When chalcopyrite BeGeN$_{2}$ (+1.6% biaxial strain in the (001) plane) is calculated with PBEsol, the calculated energy gap is 2.98 eV. When unstrained BeGeN2 (Pmc21) is measured, the band gap is 4.9 eV (powder, diffuse reflectance). When Ag$_{2}$Cl$_{6}$InTl (R$\bar{3}$) is calculated with r²SCAN, the orientationally averaged electronic relative permittivity ε$_{r}$,∞ is 3.267 and the static refractive index n(0) averaged over directions is 1.808. We ran PBEsol on AuCuPd$_{2}$V$_{6}$ (Amm2) (-1% uniaxial strain along [001]) and found that its atomic volume is 13.5 Å^3/atom. We ran PBEsol on AsNaS$_{2}$ (Cc) and found that its orientationally averaged electronic relative permittivity ε$_{r}$,∞ is 6.350 and its static refractive index n(0) averaged over directions is 2.520. We ran PET-OMAD-S (machine-learned potential) on ordered In$_{0.2}$Ga$_{0.4}$Al$_{0.4}$P (I$\bar{4}$m2) and found that its Voigt–Reuss–Hill shear modulus is 39.33 GPa, its Hill-averaged Young's modulus is 100.8 GPa, its C11 is 138.0 GPa, its C12 is 33.04 GPa, its C13 is 59.00 GPa and its C33 is 113.0 GPa. We ran DD-RSH-CAM on Al$_{3}$AsP$_{2}$ (P$\bar{4}$m2) (at 1 GPa) and found that its calculated minimum direct band gap is 2.186 eV. We ran HSE06 on Zn3CdAl2P2N8 (P1) and found that its calculated energy gap is 3.59 eV. We ran HSE06 on Ag$_{2}$YZn$_{2}$ (I4/mmm) (-2.4% biaxial strain in the (110) plane) and found that its minimum optical phonon frequency ω$_{min}$ at the Γ point (imaginary modes negative) is 91.38 1/cm.